Simulation summary

Within PBE, NbK3O8 (space group I-42m) (using the Rb3NbO8 cell parameters) (remark: without LO-TO splitting) is found to have a highest optical phonon frequency at Γ of 875 cm-1. Measurements on unstrained NbK3O8 (I-42m) find a highest zone-centre phonon of 840 cm⁻¹ (powder, room-temperature Raman). Within PBE, AlN (ε = +1% along [0001], all other strain components zero) is found to have a mean electronic dielectric constant ε_∞ of 4.497. Experiment gives unstrained AlN (P63mc) an electronic permittivity of 4.6. AlIn2Sb3 (space group P3m1) was studied in PBE, where its theoretical density equals 5.016 g/cm3, its mean NN distance equals 2.780 angstrom, its lattice parameter a equals 4.594 angstrom, its cell parameter along the c axis equals 22.53 angstrom and its ⟨d_NN⟩ (Sb site, 4-fold coordination) equals 2.815 angstrom. Within PBEsol, CaLiHGeO4 (space group P2_1) (using the LiCaHSiO4 cell parameters) is found to have a mean NN distance of 1.614 angstrom and a ⟨d_NN⟩ (Ge site, 4-fold coordination) of 1.756 angstrom. Within MACE-MPA-0 (machine-learned potential), 15R-SiC (space group R3m) (remark: without LO-TO splitting) is found to have a highest optical phonon frequency at Γ of 863 cm-1. Measurements on SiC (R3m) find a highest zone-centre phonon of 965 cm⁻¹ (15R, Raman). Within PBE, FeNi (space group Pm-3m) is found to have a ΔH_f of 0.08 eV per atom. Within PET-MAD-S 1.6 (machine-learned potential), VC (space group P6_3/mmc) (atoms initially in the NiAs-type arrangement) is found to have an energy difference ΔE vs. the rock salt (B1) structure of 190.8 meV/atom. cubic perovskite NbRbO3 (using the KNbO3 cell parameters) was studied in MACE-MPA-0 (machine-learned potential), where its longitudinal wave velocity of the polycrystalline aggregate equals 7.775 km/s, its polycrystalline transverse sound velocity equals 4.518 km/s and its θ_D from elastic constants equals 629.0 K.